DFT results

crystal	symmetry	system	method	remark	result	experimental value
Mg38 O39 Pb1	I4/m	-	r2SCAN	-	formation energy -2.9 eV per atom	-
Cu23 Pt1 Y6 Zn6	P3m1	(10-10) face	PBEsol	-	surface energy 1.6 J/m²	-
ThIBr3	C2/m	(001) surface	band alignment (HSE06, as a correction to r²SCAN+rVV10)	the crystal distorts in a learned potential	limiting barrier from rutile TiO2 by HSE06 -1.04 eV; barrier for holes from rutile TiO2 by HSE06 -1.04 eV; barrier for electrons from rutile TiO2 by HSE06 at the most stable face 1.26 eV	-
Ni6 Ru1 Zn1	Fm-3m	-	r2SCAN	-	density 9.52 g/cm³; cohesive energy 4.48 eV/atom; states at Fermi level 0.775 per eV per atom	-
Ho2 Ni2 Pb1	Cmmm	-	r2SCAN	-	volume 20 Å³ per atom	-
Tl2TiO5	Pnma	-	HSE06	-	calculated least direct gap 1.58 eV; calculated band gap with spin-orbit coupling 1.37 eV	-
Al2 Ga1 N3	Cc	-	r2SCAN	-	formation energy -1.3 eV per atom	-
Al2 Te3	P-3m1	(0001) face	r²SCAN+rVV10	-	ionization energy 5.1 eV	-
Cs8PdI6	Pm-3m	(210) surface	r²SCAN+rVV10	perhaps lowered by a distortion	surface energy 0.3 J/m²	-
F12 Hg3 O2 Sb2	R-3m	-	r²SCAN+rVV10	-	density 5.44 g/cm³; energy above competing phases 10 meV/atom; cohesive energy 3.24 eV/atom	-
Cr1 Mg1 N4 Ti2	I-4m2	-	r2SCAN	-	magnetic moment 0.3 μB per atom	-
Li2Mo2O7	C2/c	(021) surface	r²SCAN+U+rVV10	-	surface energy 0.4 J/m²	-
Ca3 O13 Zr5	P-1	-	r2SCAN	-	formation energy -3.6 eV per atom	-
Mn1 Na1 O4 Y1	Pbcm	-	r²SCAN, with faces that a learned potential relaxed and DFT didn't	-	formation energy of a 5 nm particle, from slabs that a learned potential relaxed and DFT didn't -2.563 eV per atom	-
Co8 Cr1 O51 Si16 Ti4	P1	-	r²SCAN+U+rVV10	-	calculated band gap 1.5 eV	-
Co10Ge3Si7	Pmc21	-	r2SCAN	-	largest atomic moment 0.97 μB; magnetisation 0.00 T; size of the spin polarisation at Fermi level 0.00 %; lead of parallel spins over the best other order -35 meV per magnetic atom	-
Ca3Th3F16	P321	(11-20) surface	r²SCAN+rVV10	may be polar	surface energy 0.8 J/m²	-
MgPt2Al	Fm-3m	(211) surface	r2SCAN	-	work function 4.1 eV	-
Ba2 C12 K3 La3 Pt4 Zn4	P3m1	-	r²SCAN+rVV10	-	formation energy -0.4 eV per atom	-
Ag16 Al1 Hg7 O32 Ru1 Si7	Cmm2	-	r2SCAN	-	formation energy -1.2 eV per atom	-
Ag1 Bi2 Te4	R-3m	-	LDA	-	bulk modulus 55 GPa	-
Ge2 Li1 N3	Cmc21	-	HSE06	-	calculated least direct gap 4.38 eV; calculated band gap with spin-orbit coupling 4.37 eV	band gap = 4.16 eV, band gap = 3.9 eV (powder, diffuse reflectance)
Al1 Nb1 Pt1	Imma	-	r2SCAN	-	bulk modulus 210 GPa	-
Al2 N6 W3	P63/mcm	-	a learned potential, on a structure that the potential relaxed and DFT didn't	-	volume by a learned potential, on a structure that it relaxed and DFT didn't 9.64 Å³ per atom; formation energy by a learned potential, on a structure that it relaxed and DFT didn't -0.862 eV per atom; energy above rivals by a learned potential, on a structure that it relaxed and DFT didn't -33 meV per atom	-